{"formula": "Ta2CN", "sg": "P-6m2, hexagonal", "case": "uniaxial strain ε = +1.2% along [0001]", "xc": "SevenNet-0 (machine-learned potential)", "volume per atom [Å3/atom]": 11.4}
{"formula": "NaMgAlS3", "sg": "C2/c", "xc": "MACE-MPA-0 (machine-learned potential)", "volume per atom [Å3/atom]": 21.5}
{"formula": "δ-cesium lead iodide", "sg": "Pnma, orthorhombic", "xc": "DFT-PBEsol", "volume per atom [Å3/atom]": 43.8, "experiment": "volume = 44.51 Å³/atom (295 K, diffraction)"}
{"formula": "Fe2RhPt3Ni2", "sg": "Cmmm", "xc": "SevenNet-0 (machine-learned potential)", "volume per atom [Å3/atom]": 13.3}
{"formula": "SnSi2", "sg": "P3m1, trigonal", "xc": "CHGNet 0.3.0 (machine-learned potential)", "volume per atom [Å3/atom]": 25.2}
{"formula": "TiNbSi4", "sg": "I4/mmm", "xc": "MACE-MPA-0 (machine-learned potential)", "volume per atom [Å3/atom]": 16.5}
{"formula": "Ag2Hg", "sg": "P6/mmm, hexagonal", "xc": "PBE+D3(BJ)", "volume per atom [Å3/atom]": 18.5}
{"formula": "delta-MoN", "sg": "P63mc", "xc": "DFT-PBEsol", "volume per atom [Å3/atom]": 9.8, "experiment": "volume = 10.01 Å³/atom (diffraction)"}
{"formula": "CdCu3O4", "sg": "P3m1, trigonal", "xc": "MACE-MPA-0 (machine-learned potential)", "volume per atom [Å3/atom]": 12.8}
{"formula": "Ni2H", "sg": "R-3m, rhombohedral", "xc": "LAK", "remark": "doubtful", "volume per atom [Å3/atom]": 8.1}
{"formula": "Na4AsBr", "sg": "I4/mmm, tetragonal", "case": "ε_biax = -1% in the (001) plane", "xc": "DFT-PBE", "volume per atom [Å3/atom]": 28.5}
{"formula": "Ta5NbN3", "sg": "Cm", "case": "+2% biaxial strain in the (001) plane", "xc": "DFT (LDA)", "volume per atom [Å3/atom]": 13.2}
{"formula": "ordered GaTe0.5Se0.5", "sg": "Fmmm, orthorhombic", "xc": "PET-MAD-S 1.6 (machine-learned potential)", "volume per atom [Å3/atom]": 26.7}
{"formula": "Rb4TiPtF12", "sg": "P-3m1, trigonal", "xc": "DFT-PBEsol", "volume per atom [Å3/atom]": 16.1}
{"formula": "ordered W0.5Mo0.5N", "sg": "P3m1, trigonal", "case": "ε_biax = -1.2% in the (0001) plane", "xc": "PET-MAD-S 1.6 (machine-learned potential)", "volume per atom [Å3/atom]": 11.7}
{"formula": "SbBN2", "sg": "P-6m2, hexagonal", "xc": "rev-vdW-DF2", "volume per atom [Å3/atom]": 15.7}